DFT results

In the lab, unstrained LaGaO3 (orthorhombic, Pnma) shows a static permittivity of 25 (at 1 MHz). At the DFT-r2SCAN level, orthorhombic LaGaO3 (Pnma) (+2.4% shear strain between [100] and [010]) shows a static εr of 28.0.
At the DFT-PBEsol level, Ca4PCl5 (C2/m) (on the lattice of Ca4PBr5) shows a static εr of 9.6.
At the DFT-r2SCAN level, Rb3RhH6 (Fm-3m) (-0.8% uniaxial strain along [110]) shows a static εr of 7.4.
At the DFT-r2SCAN level, tetragonal ordered MgS0.2Se0.8 (I4/mmm, No. 139) (-1.5% biaxial strain parallel to (001)) shows a static εr of 16.6.
At the r²SCAN+D4 level, trigonal Cs6OS2 (P-3m1, No. 164) shows a static εr of 19.4.
At the DFT-PBEsol level, monoclinic Sc2S3 (scandium(III) sulfide) (C2/m, No. 12) (remark: doubtful) shows a static εr of 20.6.
At the r²SCAN+D4 level, BaAgI3 (C2/m) shows a static εr of 8.1.
According to DFT-r2SCAN, rhombohedral LiAlSnPbO6 (R3, No. 146) has a static εr of 13.0.
According to DFT-r2SCAN, InAl2N3 (P3m1) (+1.5% biaxial strain in the (10-10) plane) (remark: doubtful) has a static εr of 9.8.
According to DFT-r2SCAN, orthorhombic CaMgO2 (calcium magnesium oxide) (Pmmn, No. 59) has a static εr of 27.0.
At the DFT-r2SCAN level, Mg2PN3 (Cmc21) (+2% biaxial strain in the (100) plane, other dimensions held) shows a static εr of 9.7.
According to DFT-r2SCAN, tetragonal PoGa2S4 (I4/m, No. 87) (+3.6% biaxial strain parallel to (001)) has a static εr of 13.2.
According to DFT-PBEsol, rhombohedral MgCdZnS3 (R3m, No. 160) has a static εr of 8.6.
According to DFT-r2SCAN, Cu2B2S3Se (C2) (+1% biaxial strain in the (001) plane) has a static εr of 9.4.
At the DFT-PBEsol level, triclinic MgGa2Se3Te (P1, No. 1) (under uniaxial strain of +1.5% in the [010] direction, other dimensions fixed) shows a static εr of 10.4.
At the DFT-PBEsol level, monoclinic Ba2CdC3N6 (C2/m, No. 12) shows a static εr of 11.1.
At the DFT-PBEsol level, tetragonal KNaLi2Te2 (P4mm, No. 99) shows a static εr of 11.1.
At the DFT-PBEsol level, pyrite-type magnesium peroxide shows a static εr of 6.5.
At the DFT-r2SCAN level, rhombohedral Mg3AlGaO6 (R3m, No. 160) shows a static εr of 11.2.
In the lab, KCN (Fm-3m) shows a static permittivity of 6.15 (298 K, at 2 MHz). According to DFT-PBEsol, orthorhombic KCN (potassium cyanide) (Pmmn, No. 59) has a static εr of 4.9.
In experiments on unstrained MgGeO3 (Pbca), the static permittivity is 6.8 (polycrystal, microwave dielectric measurement). According to DFT-PBEsol, ilmenite-type MgGeO3 (R-3) (-3% uniaxial strain along [0001], other dimensions held) has a static εr of 10.3.
At the DFT-r2SCAN level, tetragonal Cs2SeI4 (I4/mmm, No. 139) (+1.5% biaxial strain parallel to (001)) shows a static εr of 6.7.
According to DFT-r2SCAN, hexagonal BaMgPH (P63mc, No. 186) (-2% biaxial strain parallel to (0001)) has a static εr of 11.9.
At the DFT-PBEsol level, BaY2S2Se2 (Cccm) shows a static εr of 11.2.